First-principles data

MoSi2-type OsAl2
functional: r2SCANh
volume: 14 A^3/atom

La3S4 (I-43d)
functional: RPBE
volume: 25 A^3/atom
lab value: volume 23.52 Å³/atom (diffraction)

CoSb3 (Im-3)
functional: PBE+D3
volume: 23 A^3/atom
lab value: volume 23.69 Å³/atom (diffraction)

CsMnBr3 (P63/mmc)
functional: revTPSS
volume: 33 A^3/atom
lab value: volume 32.76 Å³/atom (diffraction)

NaYbP2S6 (P-1)
functional: r2SCAN+D4
volume: 22 A^3/atom

tetragonal platinum monosulfide
functional: r²SCAN
volume: 19 A^3/atom
lab value: volume 18.36 Å³/atom (diffraction)

brown phase BaNd2CuO5
functional: revPBE
volume: 15 A^3/atom
lab value: volume 14.52 Å³/atom (diffraction)

Cs2CuNbSe4 (Fddd)
functional: PBE+D3
volume: 33 A^3/atom
lab value: volume 33.39 Å³/atom (293 K, diffraction)

tetragonal barium molybdate
functional: r2SCAN+D4
volume: 17 A^3/atom
lab value: volume 16.67 Å³/atom (298 K, diffraction)

Sb5O7I (P2_1/c)
functional: BEEF-vdW
volume: 22 A^3/atom
lab value: volume 19.20 Å³/atom (diffraction)

praseodymium hexaboride (Pm-3m)
functional: revPBE+D3
volume: 10 A^3/atom
lab value: volume 10.00 Å³/atom (diffraction)

Na2MnGe2Se6 (I4/mcm)
functional: PBEsol
volume: 25 A^3/atom
lab value: volume 26.19 Å³/atom (153 K, diffraction)